First-principles data

At the WC level, Al7P3As2Sb2 in R3m (-1.5% (0001) biaxial strain) shows an average volume per atom of 23 A^3/atom.
At the PBEsol level, rutile TiO2 in P42/mnm (-2% (001) biaxial strain) (remark: without LO-TO splitting) shows a top zone-centre optical mode of 834 1/cm. In the lab, unstrained TiO2 (P42/mnm) shows a highest zone-centre phonon of 828 cm⁻¹ (300 K, polarised Raman).
At the PBE level, Hg2SSe in P3m1 (-2.4% (0001) biaxial strain) shows a unit-cell parameter a of 4.224 Å, a length of lattice vector c of 21.68 Å, a density ρ of 7.619 g/cm3, a mean nearest-neighbor separation of 2.607 Å, a shortest Hg–X distance (X in the first shell) of 2.562 Å and a largest Hg–ligand distance in the first coordination shell of 2.693 Å.
According to LDA, GaInY3N5 in R3m has a density ρ of 6.859 g/cm3, a mean nearest-neighbor separation of 2.313 Å, a unit-cell parameter a of 3.340 Å, a length of lattice vector c of 39.20 Å and a ⟨d⟩ from the Y site to its 6 NNs of 2.361 Å.
According to LDA, ZrCaO3 in P3m1 (+1% (0001) biaxial strain) has a lowest zone-centre optic mode frequency (negative when imaginary) of 172.7 1/cm, a one-third of the trace of the high-frequency dielectric tensor of 4.688, an isotropically averaged refractive index n(λ → ∞) of 2.165 and a signed birefringence (nε − nω) of -0.070. In the lab, unstrained ZrCaO3 (orthorhombic perovskite, Pnma) shows a refractive index of 2.06 (at 589 nm, greatest principal value).
At the SevenNet-l3i5 (machine-learned potential) level, NbSe2F in P4/mmm (remark: without LO-TO splitting) shows a top zone-centre optical mode of 486 1/cm.
According to PBEsol, TaRu2Co in P4/mmm has a density of states within about 0.2 eV of the Fermi energy of 1.111 states/eV per atom and an average Fermi velocity of 3.748 10⁵ m/s.
According to HSE06, InAs ((001) biaxial strain, ε∥ = -3%, ε⊥ = 0) (remark: doubtful: it includes the strain energy of another functional's geometry) has a strain energy per atom of 28.10 meV per atom.